DFT results

We ran DD-RSH-CAM with spin-orbit coupling on baddeleyite-type NNbO and found that its calculated bandgap is 2.82 eV. When NNbO (P21/c) is measured, the band gap is 2.1 eV (film). When hexagonal OSrTeZn (P6$_3$mc, #186) is calculated with r2SCAN meta-GGA, the Debye velocity v$_D$ is 2.52 km s⁻¹, the maximum speed of sound in any direction is 4.40 km s⁻¹, the speed of the slowest acoustic mode in its slowest direction is 2.14 km s⁻¹, the polycrystalline specific acoustic impedance ρv_L is 21.5 MRayl and the Cahill–Watson–Pohl κ$_L$,min at T = 300 K is 0.56 W/mK. We ran DFT (PBEsol) on a (113) slab of tetragonal CuSb$_2$Y (P4/nmm, #129) and found that its surface formation energy is 0.90 J m-2. When monoclinic O$_5$Pb$_3$Ti (P2$_1$, #4) is calculated with r²SCAN+rVV10, the V/N is 17.2 Å^3/atom. We ran r²SCAN+rVV10 on a (100) slab of monoclinic CuPSe$_3$Tl (P2$_1$/c, #14) and found that its surface formation energy is 0.22 J m-2. When monoclinic Ag$_2$K$_3$ (C2/c, #15) is calculated with r²SCAN+rVV10, from the Fermi surface, the mean plasma energy ħω_p is 2.41 eV. When perovskite SrIrO3 (Pnma) is calculated with r2SCAN meta-GGA, the bulk modulus is 190 GPa. In the lab, it shows a bulk modulus of 187.1 GPa. We ran r2SCAN meta-GGA on a (310) slab of A15 AlMo$_3$ and found that its surface formation energy is 3.09 J m-2. We ran r2SCAN meta-GGA on TaNbO5 (Pnma) and found that its shear modulus μ is 41 GPa and its E is 109 GPa. When triclinic CrMoO$_7$V (P$\bar{1}$, #2) is calculated with Boltzmann equation in r²SCAN+U, the proportion of κ$_{lat}$ due to intermode phonon tunnelling at 300 K (Boltzmann transport, r²SCAN+U) is 18.19 % and the mode-averaged phonon linewidth normalized by frequency at 300 K in r2SCAN with a Hubbard U correction is 2.9 %. When In$_2$CuAsTe$_2$ (Cm) is calculated with r²SCAN+rVV10, the V/N is 29.3 Å^3/atom. We ran r²SCAN+U on CuMg4O2(AsO4)2 (P-1) and found that its V/N is 12.2 Å^3/atom. When tetragonal AgCdCuSe$_4$Si (I$\bar{4}$, #82) (temperature: 600, bands: hse06, carriers: electrons, doping: 19) is calculated with r²SCAN's bands fitted to HSE06's (with spin-orbit coupling), the band gap used in the calculation (HSE06 with spin-orbit coupling) is 1.65 eV. We ran r²SCAN+rVV10 on monoclinic Nb$_2$Se$_3$ (P2$_1$/m, #11) and found that its intraband plasma frequency for a-axis polarisation is 1.32 eV, its plasma energy along the b direction is 2.44 eV, its plasma energy along the c direction is 1.41 eV and its intraband plasma frequency maximised over crystal directions is 2.44 eV. We ran r2SCAN meta-GGA on Ag2CuSbSe4 (I-42m) and found that its shear modulus μ is 15 GPa and its E is 41 GPa. We ran r²SCAN with the coupling to phonons on Y4N3 (R-3m) and found that its Sommerfeld coefficient γ (r2SCAN, SOC-corrected where applicable) is 4.17 mJ/(mol K²). When the (111) surface of Al2Ge2O7 (C2/c) is calculated with r2SCAN meta-GGA, the surface formation energy is 1.45 J m-2. We ran r2SCAN meta-GGA on tetragonal Be$_3$O$_4$Zn (I$\bar{4}$2m, #121) and found that its phononic thermal conductivity κ$_{ph}$ parallel to the crystallographic a axis at 300 K from the BTE at the r2SCAN level is 39.14 W/mK, its b-axis lattice thermal conductivity at 300 K from the Boltzmann transport equation with r2SCAN is 39.14 W/mK, its lattice thermal conductivity κ$_L$ in the c direction at 300 K from the phonon BTE with the r2SCAN functional is 41.07 W/mK, its Λ$_{50}$ at 300 K (phonon BTE, r2SCAN) is 141.4 nm, its average lattice thermal conductivity κ$_L$ at 300 K without isotope scattering (Boltzmann transport equation, r2SCAN) is 41.89 W/mK and its 4ph scattering rate Γ$_{4ph}$ normalised by the total rate for heat-carrying modes at 300 K (BTE with r2SCAN force constants) is 3.0 %. We ran r2SCAN meta-GGA on tetragonal CaCo$_2$Si$_3$ (I4/mmm, #139) and found that its calculated bandgap is 0.00 eV. When hexagonal CaY$_3$ (P$\bar{6}$m2, #187) is calculated with r²SCAN+rVV10 (remark: the magnetic order is undecided), the maximum atomic magnetic moment μ$_{max}$ is 0.33 Bohr magnetons, the saturation magnetisation μ_0M_s is 0.02 T, the magnitude of the spin polarisation of the Fermi-level density of states is 21 % and the energy gain of the FM state over the most stable alternative spin configuration is -8 meV per magnetic atom. We ran HSE06, on the structure from r²SCAN+U on orthorhombic Li$_2$MnNiO$_8$P$_2$ (Pmc2$_1$, #26) and found that its ε$_∞$ is 2.91. We ran r2SCAN meta-GGA on tetragonal Al$_2$Fe$_5$Si (I4/mmm, #139) and found that its ΔE$_f$ is -0.16 eV/atom. We ran r2SCAN meta-GGA on monoclinic Co$_3$Ga$_4$Mn (Cm, #8) and found that its V/N is 12.8 Å^3/atom. When tetragonal FePd$_2$ (I4$_1$/amd, #141) is calculated with r2SCAN meta-GGA, the calculated bandgap is 0.00 eV.